Simulation summary

layered hexagonal (held flat) GaN with Lu on 16.7% of the cation sites, clamped to the wurtzite phase's (0001) plane at 0% biaxial strain, one quasi-random Ga40Lu8N48 cell by r²SCAN+rVV10 (remark: not checked against measurements) => unit-cell parameter a 3.265 Å, c-axis length 5.048 Å
polar orthorhombic (Pca21) Hf$_{0.5}$Zr$_{0.5}$O$_2$ with Zn on 6.25% of the cation sites and compensating vacancies on 3.12% of the O sites, stress-free, Hf$_{15}$Zr$_{15}$Zn$_2$O$_{62}$ SQS supercell, one configuration by LDA (remark: not checked against measurements) => unit-cell parameter a 5.171 Å, b-axis lattice constant 5.000 Å, c-axis length 5.032 Å
α-titanium aluminum carbide 312 by RPBE => a-axis lattice constant 3.0979 Å, unit cell dimension c 18.7956 Å [experimental value: a = 3.06, c = 18.66 Å (powder, X-ray diffraction)]
wurtzite GaN co-doped with Zn (6.25% of cation sites) and Mo (2.08% of cation sites), stress-free, Ga$_{44}$Zn$_3$MoN$_{48}$ SQS supercell, one configuration by HSE06 (remark: not checked against measurements) => unit-cell parameter a 3.197 Å, c-axis length 5.189 Å
wurtzite GaN co-doped with Sr (8.33% of cation sites) and Ge (8.33% of cation sites), stress-free, Ga$_{40}$Sr$_4$Ge$_4$N$_{48}$ SQS supercell, one configuration by LDA (remark: not checked against measurements; the atoms moved further after the cell was relaxed, which leaves some stress) => unit-cell parameter a 3.208 Å, c-axis length 5.225 Å
L12 Cu$_3$Au by r2SCAN => a-axis lattice constant 3.7339 Å [experimental value: a = 3.748 Å (Cu3Au I, 291 K, X-ray diffraction)]
YCoSi$_2$ (space group Cmcm), axis convention c < a < b by r2SCAN => a-axis lattice constant 4.024 Å, cell length b 16.167 Å, unit cell dimension c 3.959 Å
wurtzite GaN with Y on 33.3% of the cation sites, (0001) film at -2% biaxial strain, one quasi-random Ga32Y16N48 cell by r2SCAN (remark: not checked against measurements) => unit-cell parameter a 3.337 Å, c-axis length 5.428 Å
La-doped zinc-blende AlN (16.7% of cations replaced), stress-free, Al$_{40}$La$_8$N$_{48}$ SQS supercell, one configuration by LDA (remark: not checked against measurements) => unit-cell parameter a 4.524 Å
Ru$_2$B$_3$ (space group P6$_3$/mmc) by r2SCAN => a-axis lattice constant 2.909 Å, unit cell dimension c 12.7621 Å [experimental value: a = 2.905, c = 12.812 Å (diffraction)]
polar orthorhombic (Pca21) ZrO$_2$ with Sr on 3.12% of the cation sites and compensating vacancies on 1.56% of the O sites, stress-free, Zr$_{31}$SrO$_{63}$ SQS supercell, one configuration by r2SCAN (remark: not checked against measurements) => unit-cell parameter a 5.297 Å, b-axis lattice constant 5.078 Å, c-axis length 5.121 Å
Ga-doped rocksalt Al$_{0.75}$Sc$_{0.25}$N with 25% of the cation sites substituted, stress-free, Al$_{24}$Sc$_{12}$Ga$_{12}$N$_{48}$ SQS supercell, one configuration by LDA => unit-cell parameter a 4.177 Å
wurtzite Al$_{0.83}$Sc$_{0.17}$N with 12.5% Lu on the cation sublattice, stress-free, Al$_{34}$Sc$_8$Lu$_6$N$_{48}$ SQS supercell, one configuration by PBEsol (remark: not checked against measurements) => unit-cell parameter a 3.270 Å, c-axis length 5.016 Å
LiCu$_2$Si (space group Fm-3m) by r2SCAN => a-axis lattice constant 5.6996 Å [experimental value: a = 5.776 Å (diffraction)]
polar orthorhombic (Pca21) HfO$_2$ with 12.5% Si on the cation sites, the dopants filling adjacent cation planes in turn, normal to the a axis, relaxed lattice, Hf$_{28}$Si$_4$O$_{64}$ simulation cell by LDA (remark: not checked against measurements) => unit-cell parameter a 5.127 Å, b-axis lattice constant 4.934 Å, c-axis length 4.976 Å
polar orthorhombic (Pca21) Hf0.5Zr0.5O2 with Zn on 3.12% of the cation sites and compensating vacancies on 1.56% of the O sites, stress-free, one quasi-random Zr16Hf15ZnO63 cell by r²SCAN+rVV10 (remark: not checked against measurements) => unit-cell parameter a 5.243 Å, b-axis lattice constant 5.038 Å, c-axis length 5.076 Å